DFT results

hexagonal BiHgNa (P6_3mc) | PET-OMAD, quasi-harmonic to first order, on a structure that the potential relaxed and DFT didn't | mean linear thermal expansion at 300 K by a learned potential 38.4 10⁻⁶/K | mean Grüneisen parameter at 300 K by a learned potential 2.51 | thermal pressure coefficient at 300 K by a learned potential 3.68 MPa/K | thermal expansion along a at 300 K by a learned potential 14.9 10⁻⁶/K | thermal expansion along b at 300 K by a learned potential 14.9 10⁻⁶/K | thermal expansion along c at 300 K by a learned potential 85.2 10⁻⁶/K
CaMg2Sb2 (P-3m1) | PET-OMAD, quasi-harmonic to first order (on a structure that the potential relaxed and DFT didn't) | mean linear thermal expansion at 300 K by a learned potential 16.8 10⁻⁶/K | mean Grüneisen parameter at 300 K by a learned potential 1.39 | thermal expansion along a at 300 K by a learned potential 10.8 10⁻⁶/K | thermal expansion along b at 300 K by a learned potential 10.8 10⁻⁶/K | thermal expansion along c at 300 K by a learned potential 28.8 10⁻⁶/K
trigonal Al11Mo (P-31m) | a learned potential, quasi-harmonic to first order, on a structure that the potential relaxed and DFT didn't | mean linear thermal expansion at 300 K by a learned potential 17.2 10⁻⁶/K | mean Grüneisen parameter at 300 K by a learned potential 2.07 | thermal pressure coefficient at 300 K by a learned potential 4.89 MPa/K | thermal expansion along a at 300 K by a learned potential 16.1 10⁻⁶/K | thermal expansion along b at 300 K by a learned potential 16.1 10⁻⁶/K | thermal expansion along c at 300 K by a learned potential 19.3 10⁻⁶/K
Lu2SnC (P63/mmc) | a learned potential, quasi-harmonic to first order, on a structure that the potential relaxed and DFT didn't | mean linear thermal expansion at 300 K by a learned potential 9.0 10⁻⁶/K | mean linear thermal expansion from 300 to 1000 K by a learned potential 9.5 10⁻⁶/K | mean Grüneisen parameter at 300 K by a learned potential 1.37 | thermal pressure coefficient at 300 K by a learned potential 2.50 MPa/K | thermal expansion along a at 300 K by a learned potential 10.0 10⁻⁶/K | thermal expansion along b at 300 K by a learned potential 10.0 10⁻⁶/K
cubic La3Te4 (I-43d) | a learned potential, quasi-harmonic to first order, on a structure that the potential relaxed and DFT didn't | mean linear thermal expansion at 300 K by a learned potential 14.9 10⁻⁶/K | mean linear thermal expansion from 300 to 1000 K by a learned potential 15.0 10⁻⁶/K | mean Grüneisen parameter at 300 K by a learned potential 2.06 | thermal pressure coefficient at 300 K by a learned potential 2.66 MPa/K | thermal expansion along a at 300 K by a learned potential 14.9 10⁻⁶/K | thermal expansion along b at 300 K by a learned potential 14.9 10⁻⁶/K; vs experiment: Grüneisen parameter = 1.76 (295 K, experimental thermodynamic value from Delaire et al. 2009)
rhombohedral Ca5La4Pd6 (R3) | PET-OMat, quasi-harmonic to first order, on a structure that the potential relaxed and DFT didn't | mean linear thermal expansion at 300 K by a learned potential 16.0 10⁻⁶/K | mean Grüneisen parameter at 300 K by a learned potential 1.39 | thermal pressure coefficient at 300 K by a learned potential 2.04 MPa/K | thermal expansion along a at 300 K by a learned potential 11.4 10⁻⁶/K | thermal expansion along b at 300 K by a learned potential 11.4 10⁻⁶/K | thermal expansion along c at 300 K by a learned potential 25.2 10⁻⁶/K
cubic IrNbPb (F-43m) | PET-OMAD, quasi-harmonic to first order (on a structure that the potential relaxed and DFT didn't) | mean linear thermal expansion at 300 K by a learned potential 7.4 10⁻⁶/K | mean linear thermal expansion from 300 to 1000 K by a learned potential 7.6 10⁻⁶/K | mean Grüneisen parameter at 300 K by a learned potential 1.89 | thermal expansion along a at 300 K by a learned potential 7.4 10⁻⁶/K | thermal expansion along b at 300 K by a learned potential 7.4 10⁻⁶/K | thermal expansion along c at 300 K by a learned potential 7.4 10⁻⁶/K
monoclinic O6SnTa2 (C2/c) | a learned potential, quasi-harmonic to first order, on a structure that the potential relaxed and DFT didn't | mean linear thermal expansion at 300 K by a learned potential 5.2 10⁻⁶/K | mean linear thermal expansion from 300 to 1000 K by a learned potential 6.2 10⁻⁶/K | mean Grüneisen parameter at 300 K by a learned potential 0.75 | thermal pressure coefficient at 300 K by a learned potential 1.87 MPa/K
hexagonal Cd2Y (P6/mmm) | a learned potential, quasi-harmonic to first order, on a structure that the potential relaxed and DFT didn't | mean linear thermal expansion at 300 K by a learned potential 15.7 10⁻⁶/K | mean Grüneisen parameter at 300 K by a learned potential 1.66 | thermal pressure coefficient at 300 K by a learned potential 2.81 MPa/K | thermal expansion along a at 300 K by a learned potential 5.4 10⁻⁶/K | thermal expansion along b at 300 K by a learned potential 5.4 10⁻⁶/K | thermal expansion along c at 300 K by a learned potential 36.3 10⁻⁶/K
orthorhombic Ca3Ga5Zn6 (Immm) | a learned potential, quasi-harmonic to first order, on a structure that the potential relaxed and DFT didn't | mean linear thermal expansion at 300 K by a learned potential 21.6 10⁻⁶/K | mean Grüneisen parameter at 300 K by a learned potential 1.73 | thermal pressure coefficient at 300 K by a learned potential 3.65 MPa/K | thermal expansion along a at 300 K by a learned potential 20.7 10⁻⁶/K | thermal expansion along b at 300 K by a learned potential 20.5 10⁻⁶/K | thermal expansion along c at 300 K by a learned potential 23.5 10⁻⁶/K
MgNb2CN2 (P-3m1) | a learned potential, quasi-harmonic to first order, on a structure that the potential relaxed and DFT didn't | mean linear thermal expansion at 300 K by a learned potential 7.4 10⁻⁶/K | mean linear thermal expansion from 300 to 1000 K by a learned potential 8.9 10⁻⁶/K | mean Grüneisen parameter at 300 K by a learned potential 1.88 | thermal pressure coefficient at 300 K by a learned potential 5.38 MPa/K | thermal expansion along a at 300 K by a learned potential 6.8 10⁻⁶/K | thermal expansion along b at 300 K by a learned potential 6.8 10⁻⁶/K
monoclinic Cu3P8Si5 (C2) | a learned potential, quasi-harmonic to first order, on a structure that the potential relaxed and DFT didn't | mean linear thermal expansion at 300 K by a learned potential 4.6 10⁻⁶/K | mean linear thermal expansion from 300 to 1000 K by a learned potential 5.7 10⁻⁶/K | mean Grüneisen parameter at 300 K by a learned potential 0.76 | thermal pressure coefficient at 300 K by a learned potential 1.45 MPa/K